Calculated properties

When ZnHgO₂ (C2/c, No. 15) is calculated with DFT-HSE06, the calculated band gap is 2.3 eV.

When MgCdSSe (P6₃mc, No. 186) is calculated with DFT (LDA), the orientationally averaged effective hole mass (harmonic average) is 0.308 mₑ.

We ran v2-sregTM on MgNa2SnTe4 (I-4) and found that its orientationally averaged effective hole mass (harmonic average) is 0.541 mₑ.

In the lab, V2MoO8 (Cmm2) shows a = 3.62, b = 19.4, c = 4.13 Å (diffraction, on the paper's own axes). When V2MoO8 (Cmm2) (-2.25% uniaxial strain along [010]) is calculated with DFT-r2SCAN (remark: doubtful: two programs disagree under PBEsol), the c-axis length is 4.234 angstrom.